First-principles data

DFT-LDA predicts that Sr2CdPAs in Cmc21, orthorhombic (remark: doubtful: it includes the strain energy of another functional's geometry) has a ΔEf of -0.97 eV atom⁻¹. r²SCAN gives CaInF6 in Fm-3m, cubic a lattice constant a of 8.624 angstrom, a volumetric mass density of 2.784 g/cm^3, an average nearest-neighbor distance of 2.091 angstrom and a minimum interatomic distance of 2.070 angstrom. r2SCAN+D3(BJ) predicts that fluorine replacing oxygen (F_O) in YAgPd6O8 in Pm-3, cubic (1 in 16) has a theoretical HOMO-LUMO gap of 0.000 eV. r²SCAN gives RuNi3Al4 in P4/mmm, tetragonal a lattice constant a of 2.956 angstrom, a unit cell dimension c of 11.16 angstrom, a volumetric mass density of 6.559 g/cm^3, an average nearest-neighbor distance of 2.502 angstrom and a minimum interatomic distance of 2.482 angstrom. LAK predicts that neutral hafnium on the magnesium site (Hf_Mg) in MgHfPd2 in P63/mmc, hexagonal (32-atom cell, from the pure elements) (remark: doubtful: it includes the strain energy of another functional's geometry) has a defect formation energy of 0.64 eV. vdW-DF-cx predicts that ordered PtTe0.875Se0.125 in R3m, rhombohedral has a near-Fermi-level density of states (DOS, window half-width ≈ 0.4 eV) of 0.465 states/eV per atom. r²SCAN predicts that nickel replacing tantalum (Ni_Ta) (site 1 of 2) in 4Hb-tantalum disulphide (25% Ni) has a near-Fermi-level density of states (DOS, window half-width ≈ 0.4 eV) of 0.402 states/eV per atom, a spin polarization near EF of -14.74 %, a net spin magnetic moment per cell of 0.915 μ_B and a max. atomic spin moment ms of 0.241 μ_B. r²SCAN predicts that the (100) surface of In3Ga2Sb5 in I-4m2 (9.0 Å film) has a surface energy γ of 0.47 J/m^2. r²SCAN gives a neutral Li interstitial in HgGeF6 in R-3 (32-atom cell, from the pure elements) (remark: doubtful) a defect formation energy of -2.89 eV. r²SCAN gives the (110) facet of HfTa5Mo4 in P4/mmm, tetragonal (9.1 Å film) a surface energy γ of 2.57 J/m^2. HSE gives RbLiZnO2 in C2/m, monoclinic a theoretical min. direct gap of 3.814 eV. HSE predicts that dysprosium oxide chloride (DyOCl) in P4/nmm, tetragonal has a theoretical Eg of 5.14 eV. As measured, it has an optical gap of 5.72 eV (tetragonal PbFCl-type, powder, diffuse reflectance spectroscopy). r²SCAN gives sulfur replacing oxygen (S_O) (site 2 of 4) in Sc3AlO6 in Cmc21, orthorhombic (8.33% S) a theoretical largest energy gap near the Fermi level of 4.101 eV and a theoretical HOMO-LUMO gap of 4.101 eV. HSE12s predicts that the (100) facet of Au2PdSn in I-4m2, tetragonal (8.2 Å film) (remark: doubtful) has a near-Fermi-level density of states (DOS, window half-width ≈ 0.2 eV) of 0.382 states/eV per atom. GGA-PBEsol predicts that Pb2FeNbO6 in Amm2 (remark: not the ground state) has a lattice constant a of 8.054 angstrom, a unit-cell parameter b of 5.582 angstrom and a unit cell dimension c of 5.626 angstrom. MACE-MPA-0 (machine-learned potential) gives cadmium replacing lithium (Cd_Li) in Li2Cu2TeO6 in C2/m, monoclinic (1 in 8) a substitution energy E_sub of 1.80 eV. SOGGA gives a neutral Sb vacancy (9-fold site) in ZrSb in Cmcm (36-atom cell) a near-Fermi-level density of states (DOS, window half-width ≈ 0.4 eV) of 0.675 states/eV per atom. r²SCAN predicts that the (010) facet of LaCoAl in C2/m, monoclinic (6.6 Å film) has a vacuum work function of 3.24 eV. TASK gives the (101) facet of Mg2GeSe4 in I-42m, tetragonal (15.7 Å film) a conduction band minimum below the vacuum level of 3.84 eV. r²SCAN predicts that the (100) facet of NiFe in P4/nmm, tetragonal (3.7 Å film) has a near-Fermi-level density of states (DOS, window half-width ≈ 0.2 eV) of 0.752 states/eV per atom, a spin polarization near EF of -63.75 % and a max. atomic spin moment ms of 3.049 μ_B. r²SCAN predicts that scandium replacing zirconium (Sc_Zr) in zirconium orthogermanate (ZrGeO4) in C2/c, monoclinic (1 in 4) has a lattice constant a of 6.897 angstrom, a unit-cell parameter b of 10.61 angstrom, a unit cell dimension c of 4.878 angstrom, an average distance from the dopant site to its 8 nearest neighbors of 2.230 angstrom and a change in average atomic volume of 0.108 %. PET-OMat-S (machine-learned potential) gives antimony replacing tellurium (Sb_Te) (site 4 of 4) in ordered Hg0.25Zn0.75Te in R3m, rhombohedral (1 in 16) a substitution energy E_sub of 1.18 eV. GGA-PBEsol gives Ta3MoW2Al2 in I4mm, tetragonal a near-Fermi-level density of states (DOS, window half-width ≈ 0.4 eV) of 0.759 states/eV per atom, an isotropic shear modulus μ (Hill approximation) of 78.01 GPa, a modulus of elasticity (Hill average) of 208.4 GPa, a highest Γ-point phonon frequency of the simulation cell of 320.6 cm^-1, an alloy formation enthalpy from the P4/mmm parent compounds Ta2WAl and Mo2WAl of 19.30 meV per atom and a VRH Poisson's ratio of 0.336. PET-OMAD-S+D3(BJ) (machine-learned potential) gives a 2D sheet of InGaS2Se in Cmc21, orthorhombic (1 layer) a ΔEf of -0.60 eV atom⁻¹. HSE predicts that neutral interstitial oxygen (O_i) in Ba2SrReO6 in C2/m, monoclinic (30-atom cell, from the pure elements) (remark: doubtful: it includes the strain energy of another functional's geometry) has a defect formation energy of -1.25 eV. r²SCAN predicts that cadmium replacing silver (Cd_Ag) (site 1 of 2) in Ag3Sn in I4/mmm, tetragonal (1 in 24) has a substitution energy E_sub of 0.15 eV. HSE12 gives the (101) surface of BiNbO4 in I41/a (9.6 Å film) an IP of 6.94 eV. vdW-DF2 gives bismuth replacing tin (Bi_Sn) (site 3 of 3) in TiSn3S4Se4 in Pm, monoclinic (1 in 6) (remark: doubtful: it includes the strain energy of another functional's geometry) a substitution energy E_sub of 0.79 eV. r2SCAN+SOC predicts that a neutral hafnium monovacancy (V_Hf) (site 3 of 3) in Hf3TaNb3C7 in Cm, monoclinic (42-atom cell) has a near-Fermi-level density of states (DOS, window half-width ≈ 0.4 eV) of 0.243 states/eV per atom. r²SCAN gives ruthenium replacing titanium (Ru_Ti) in karrooite (magnesium dititanate) in Cmcm, orthorhombic (1 in 12) (remark: doubtful: two programs disagree under PBEsol) a max. atomic spin moment ms of 1.208 μ_B. r²SCAN gives La2Zn3Al6 in P31m, trigonal a near-Fermi-level density of states (DOS, window half-width ≈ 0.4 eV) of 0.271 states/eV per atom. GGA-PBEsol gives a (10-10) slab of ScAuSn (about 8 Å thick (on the ordered crystal's own axes), with Cu for the outermost Au) an average nearest-neighbor distance of 2.664 angstrom, a thickness t measured between outermost atomic centres of 6.639 angstrom and a first-neighbor distance from a substitutional site to the film's host atoms of 2.525 angstrom.